Computed values

Task: estimate the r2SCAN result for orthorhombic CrWVTa$_{3}$ in Imm2.
Answer: formation energy 0.05 eV per atom

Q: What does SCAN+rVV10 give for Hf2ZnAl3 in R-3m?
A: The volume is 16.5 Å³ per atom.

Task: estimate the PBEsol result for rhombohedral CuCaF$_{6}$ in R-3 ((0001) plane strained biaxially by -0.8%) (remark: without LO-TO splitting).
Answer: highest zone-center phonon 554 cm⁻¹

Task: estimate the PBEsol result for trigonal GaIn$_{5}$P$_{6}$ in P3m1 (remark: without LO-TO splitting).
Answer: highest zone-center phonon 356 cm⁻¹

Q: What does r2SCAN give for tetragonal AgPdEr$_{2}$ in P4/mmm?
A: The magnetic moment is 1.42 μB per atom.

Q: What does PBEsol give for orthorhombic ordered Sn$_{0.25}$Si$_{0.75}$ in Cmcm (-2.25% biaxial strain in (100), no Poisson relaxation)?
A: The mean distance to the nearest neighbour is 2.390 Å, the shortest distance from Si to its first shell of neighbours is 2.336 Å and the longest distance from Si to its first shell of neighbours is 2.497 Å.

Task: estimate the r2SCAN+SOC result for tetragonal Au$_{3}$YGe in P4mm.
Answer: density of states within about 0.2 eV of the Fermi level 0.409 states/eV per atom

Q: What does PBEsol give for orthorhombic RbCs$_{3}$C$_{4}$N$_{4}$ in Fmm2 (remark: doubtful)?
A: The hole mass (harmonic mean over directions) is 2.194 m_e.

Q: What does r2SCAN give for rhombohedral Hf$_{3}$N$_{4}$ in R-3m?
A: The volume is 11.9 Å³ per atom.
In experiments on Hf3N4 (I-43d), the volume is 10.75 Å³/atom (diffraction).

Task: estimate the HISS result for CoIn in Pm-3m.
Answer: magnetic moment 0.96 μB per atom

Q: What does GFN1-xTB (tight binding) give for hexagonal Mo$_{3}$NbSe$_{8}$ in P-6m2 (remark: doubtful: it relaxed to a cell whose proportions differ from the given one's by over 8%)?
A: The density of states within about 0.4 eV of the Fermi level is 0.299 states/eV per atom.

Task: estimate the PET-OMat-S (machine-learned potential) result for tetragonal NbZr$_{2}$HfN$_{4}$ in I4/mmm.
Answer: elastic constant C44 82.10 GPa, Poisson's ratio (Hill average) 0.297, longitudinal speed of sound in a polycrystal 6.765 km/s, transverse speed of sound in a polycrystal 3.634 km/s and elastic Debye temperature 531.8 K